Computed values

* defect chalcopyrite HgGa2S4 (I-4): vdW-DF3-opt2 unit-cell parameter a 5.541 Å, c-axis lattice parameter 10.280 Å [measured: a = 5.507, c = 10.23 Å (tetragonal)]
* zinc-blende GaP (No. 216): SCAN V/N 20.2 Å3/atom [measured: volume = 20.24 Å³/atom (diffraction)]
* V5Si3 (No. 140): SCAN V spin magnetic moment m_s 0.58 μB
* Eu3In2P4 (No. 58): HSE06+D3 unit-cell parameter a 6.536 Å, length of lattice vector b 15.863 Å, c-axis lattice parameter 4.232 Å [measured: a = 6.699, b = 16.097, c = 4.271 Å (90 K, diffraction, on the paper's own axes)]
* ilmenite NiTiO3 (R-3): AM05 V/N 9.8 Å3/atom [measured: volume = 10.11 Å³/atom (diffraction)]
* cubic Laves phase ScIr2: MS2 unit-cell parameter a 7.326 Å [measured: a = 7.348 Å (C15)]
* PrNi5 (No. 191): vdW-DF-cx unit-cell parameter a 4.919 Å, c-axis lattice parameter 3.922 Å [measured: a = 4.94, c = 3.97 Å (D2d)]
* ZnAs2 (P21/c): HSE06+D3 unit-cell parameter a 9.188 Å, length of lattice vector b 7.604 Å, c-axis lattice parameter 7.928 Å, beta 102.45 deg [measured: a = 9.287, b = 7.691, c = 8.01 Å (X-ray diffraction, on the paper's own axes)]
* V2AlC MAX phase: B3LYP G (polycrystalline average) 133 GPa, orientation-averaged Young's modulus 320 GPa, effective isotropic Poisson ratio 0.204, C11 349 GPa, C12 67.5 GPa, C13 118 GPa [measured: shear modulus = 116 GPa, Young's modulus = 283 GPa (211 MAX phase), Poisson's ratio = 0.2 (211 MAX phase)]
* NaCl-type AgF: PET-MAD (a learned potential that was trained on r²SCAN), at its own relaxed structure and not DFT's V/N 14.9 Å3/atom [measured: volume = 14.89 Å³/atom (diffraction)]
* LuNi2B2C (No. 139): vdW-DF2 unit-cell parameter a 3.551 Å, c-axis lattice parameter 10.676 Å [measured: a = 3.464, c = 10.631 Å (diffraction)]
* Cs2CdGe3Se8 (P212121): DFT-PBEsol V/N 30.9 Å3/atom [measured: volume = 31.10 Å³/atom (293 K, diffraction)]
* AlB2-type CrB2 (P6/mmm): revTPSS G (polycrystalline average) 210 GPa, orientation-averaged Young's modulus 500 GPa, effective isotropic Poisson ratio 0.190, C11 631 GPa, C12 130 GPa, C13 118 GPa [measured: shear modulus = 175 GPa (single crystal, 300 K, rectangular parallelepiped resonance), Young's modulus = 540 GPa, Poisson's ratio = 0.206 (single crystal, 300 K, rectangular parallelepiped resonance), C11 = 583.7 GPa (single crystal, 300 K, rectangular parallelepiped resonance), C12 = 117.3 GPa (single crystal, 300 K, rectangular parallelepiped resonance), C13 = 119.7 GPa (single crystal, 300 K, rectangular parallelepiped resonance)]
* wurtzite-derived Zn2PN3: r²SCANh computed E_g 3.99 eV [measured: band gap = 3.7 eV (powder, diffuse reflectance)]
* cubic perovskite SrTiO3: revTPSS G (polycrystalline average) 118 GPa, orientation-averaged Young's modulus 290 GPa, effective isotropic Poisson ratio 0.232, C11 342 GPa, C12 99.6 GPa, C13 99.6 GPa [measured: shear modulus = 117 GPa (perovskite, isotropic aggregate value), Young's modulus = 285 GPa, Poisson's ratio = 0.23, C11 = 316 GPa (cubic perovskite), C12 = 103 GPa (cubic, single crystal, 298 K, adiabatic)]
* low-temperature GeS2 (No. 43): DFT (r2SCAN) unit-cell parameter a 11.637 Å, length of lattice vector b 22.697 Å, c-axis lattice parameter 7.318 Å [measured: a = 11.66, b = 22.34, c = 6.86 Å (diffraction, on the paper's own axes)]